{"compound": "WFeCoSi", "space_group": "F-43m, #216", "system": "keeping the NbFeCoSi lattice", "method": "HSE06", "minimum optical phonon frequency ω_min at the Γ point (imaginary modes negative) [cm⁻¹]": 172.3}
{"compound": "MgNbSb", "space_group": "P4/nmm", "method": "WC", "N(E) within ~0.2 eV of EF [states/eV per atom]": 0.873}
{"compound": "Sn3Si6C", "space_group": "Imm2", "method": "TASK", "N(E) within ~0.2 eV of EF [states/eV per atom]": 0.119}
{"compound": "WNi₂", "space_group": "P6/mmm, #191", "method": "AM05", "volume [Å^3/atom]": 11.9}
{"compound": "ordered Cs₀.₅K₀.₅NbO₃", "space_group": "R3m, #160", "method": "HSE06", "theoretical bandgap energy [eV]": 4.22}
{"compound": "Fe₂CoSi", "space_group": "I-4m2, #119", "method": "SOGGA11", "net magnetization [Bohr magnetons per atom]": 1.23, "experiment": "Fe2CoSi (F-43m): saturation moment per atom 1.22 μB (polycrystal, 5 K, SQUID magnetometry at 5 T)"}
{"compound": "BeCdSeTe", "space_group": "Pmm2, #25", "system": "+1.5% biaxial strain in (100), no Poisson relaxation", "method": "HSE06", "theoretical bandgap energy [eV]": 1.65}
{"compound": "NiCu₃", "space_group": "Pm-3m, #221", "system": "keeping the PtCu₃ lattice", "method": "r2SCAN+rVV10", "theoretical bandgap energy [eV]": 0.00, "experiment": "unstrained Cu0.75Ni0.25 (alloy, Fm-3m): band gap 0 eV (metallic, no gap)"}
{"compound": "CaIn₂Sn₂", "space_group": "P-3m1, #164", "method": "PBEsol", "volume [Å^3/atom]": 28.8}
{"compound": "TaMo", "space_group": "Amm2", "method": "PBEsol", "volume [Å^3/atom]": 16.3}
{"compound": "SnZrCl₆", "space_group": "R-3, #148", "method": "AM05", "Debye temperature ΘD from the average sound velocity [K]": 183.1}
{"compound": "Sr2BiSbO6", "space_group": "R-3", "method": "PBEsol", "static relative permittivity": 30.0}
{"compound": "ordered Ge₀.₅Si₂Sn₀.₅C₂", "space_group": "I-4, #82", "system": "-0.75% strain applied along the [001] axis", "method": "PBEsol", "minimum optical phonon frequency ω_min at the Γ point (imaginary modes negative) [cm⁻¹]": 171.2, "average κL at 300 K [W/(m·K)]": 75.59, "300 K lattice thermal conductivity (LTC) transverse to the c axis [W/(m·K)]": 75.87, "c-axis lattice thermal conductivity at 300 K [W/(m·K)]": 75.04, "Tr(κL)/3 at 300 K with zero isotopic mass variance [W/(m·K)]": 84.15}
{"compound": "HfNiBi", "space_group": "F-43m, #216", "system": "+3% biaxial strain in (110), no Poisson relaxation", "method": "r2SCAN", "remark": "without LO-TO splitting", "highest optical phonon frequency at Γ [cm⁻¹]": 170}
{"compound": "CaTlSbBr₂F₄", "space_group": "C2, #5", "method": "PBEsol", "volume [Å^3/atom]": 24.2}
{"compound": "CsNa₂RhCl₆", "space_group": "R-3, #148", "system": "4 GPa", "method": "r2SCAN", "remark": "without LO-TO splitting", "highest optical phonon frequency at Γ [cm⁻¹]": 335}
{"compound": "Ru3Si", "space_group": "P4/mmm", "method": "PBEsol", "resistivity ρ at 300 K [μΩ·cm]": 18.4}
{"compound": "CdZn₂SSe₂", "space_group": "Imm2, #44", "method": "PET-OMat-S+D3(BJ) (machine-learned potential)", "average κL at 300 K [W/(m·K)]": 8.790, "Tr(κL)/3 at 300 K with zero isotopic mass variance [W/(m·K)]": 9.065}
{"compound": "AuSn₂", "space_group": "I4/mcm, #140", "method": "HSE12", "volume [Å^3/atom]": 23.7, "experiment": "AuSn2 (Pbca): volume 23.72 Å³/atom (diffraction)"}
{"compound": "Nb₄VCr", "space_group": "Amm2, #38", "method": "PBEsol", "N(E) within ~0.4 eV of EF [states/eV per atom]": 1.317, "GH [GPa]": 32.87, "Hill Young's modulus EH [GPa]": 93.27, "maximum zone-centre vibrational frequency of the computational cell [cm⁻¹]": 254.8, "ΔH_mix relative to V₅Cr (Cmmm) and Nb₅Cr (Cmmm) [meV/atom]": 26.29, "Poisson's ratio (Voigt–Reuss–Hill average)": 0.419}
{"compound": "TaCo₂In", "space_group": "Fm-3m, #225", "system": "keeping the TaRu₂In lattice", "method": "HSE12s", "remark": "doubtful; without LO-TO splitting", "highest optical phonon frequency at Γ [cm⁻¹]": 205}
{"compound": "TiNb2RuN2", "space_group": "Imm2", "method": "PBEsol", "remark": "without LO-TO splitting", "highest optical phonon frequency at Γ [cm⁻¹]": 637}
{"compound": "Ta3Nb3Cd3Ag", "space_group": "Amm2", "method": "r2SCAN", "density ρ [g/cc]": 11.22, "⟨dNN⟩ [Å]": 2.832, "a-axis lattice constant [Å]": 4.779, "b lattice parameter [Å]": 4.777, "c-axis lattice parameter [Å]": 16.43, "mean separation ⟨d⟩ between tantalum and its 8 closest neighbors [Å]": 2.827}
{"compound": "Ag2CdSiS3Se", "space_group": "Cm", "method": "MACE-MPA-0 (machine-learned potential)", "remark": "without LO-TO splitting", "highest optical phonon frequency at Γ [cm⁻¹]": 453}